DFT results

When W4S7Se [P3m1] (-1% uniaxial strain along [11-20]) is calculated with optB88-vdW, the calculated band gap Eg is 0.83 eV.
We ran DFT (PBEsol) on LaNbN2Br2 [Pmm2] and found that its conduction-band effective mass is 0.61 m_e.
We ran BLYP on hcp Ru [P63/mmc] and found that its cell volume per atom is 14.5 A^3/atom. In experiments on it, the volume is 13.55 Å³/atom (diffraction).
When the titanium tungsten oxide TiWO4 [Cmmm] ((001) plane strained biaxially by +2.4%) is calculated with r2SCAN meta-GGA, the D(E) averaged from about 0.2 eV below to about 0.2 eV above EF is 0.622 states/eV per atom.
When FeCoNi [P3m1] is calculated with r2SCAN meta-GGA, the total magnetic moment per atom is 1.78 μ_B/atom. As measured, Fe0.3333Co0.3333Ni0.3333 (alloy, Fm-3m) has a saturation moment per atom of 1.7 μB (5 K, SQUID magnetometry).
When Ta2CSi [Pmmn] is calculated with r2SCAN+SOC (remark: doubtful: it includes the strain energy of another functional's geometry), the enthalpy of formation is -0.35 eV atom⁻¹.
We ran DFT (PBEsol) on CdMnTe2 [P-3m1] and found that its total magnetic moment per atom is 1.21 μ_B/atom.
We ran DFT (PBEsol) on YScSi2O7 [C2] and found that its ρ_calc is 3.770 g/cm³, its average nearest-neighbour interatomic distance is 1.728 Å, its unit-cell edge length a is 6.687 Å, its c-axis length is 4.688 Å and its β angle of the conventional unit cell is 101.6 degrees.
When the hafnium tantalum niobium carbide Hf2TaNbC4 [C2/m] ((001) plane strained biaxially by +3%) is calculated with MACE-MPA-0 (machine-learned potential), the E(ε) − E(0) is 42.93 meV per atom and the ⟨σ∥⟩ (tension positive) is 18.15 GPa.
We ran DFT (PBE) on Cu2O [Pn-3m] (+2.4% biaxial strain in the (111) plane) (remark: doubtful) and found that its ⟨σ∥⟩ (tension positive) is 1.370 GPa.
When the vanadium nitride VN [P6_3mc] is calculated with DFT (PBEsol), the elastic stiffness coefficient c13 is 211.7 GPa, the elastic stiffness coefficient c33 is 538.1 GPa, the elastic stiffness coefficient c44 is 38.72 GPa, the νH is 0.387, the longitudinal wave speed cL in a polycrystal is 7.969 km/s and the transverse wave speed cT in a polycrystalline solid is 3.424 km/s. Measurements on VN (Fm-3m) find a Poisson's ratio of 0.256 (film, VRH average of measured elastic constants).
When Mg2Cl3Br [P3m1] is calculated with PET-MAD-S 1.6+D3(BJ) (machine-learned potential) (remark: without LO-TO splitting), the highest optical phonon frequency at Γ is 385 cm-1.
When vacancy-ordered double perovskite Cs2PtCl6 [Fm-3m] ((001) plane strained biaxially by +0.75%) is calculated with GLLB-SC (remark: doubtful), the orientationally averaged effective hole mass (harmonic average) is 4.327 m_e.
When In2SbAs [P-4m2] is calculated with PET-MAD-S 1.6 (machine-learned potential), the energy relative to the I-42d phase is 8.34 meV per atom.
We ran DFT-LDA on intermetallic PtInTl [F-43m] (constrained to the PtInAl lattice) (remark: without LO-TO splitting) and found that its highest optical phonon frequency at Γ is 189 cm-1.
When In2TeSe [Cm] is calculated with PBE+D3(BJ) (remark: doubtful: the gap is so narrow that the bands may be inverted), the orientationally averaged effective hole mass (harmonic average) is 0.084 m_e.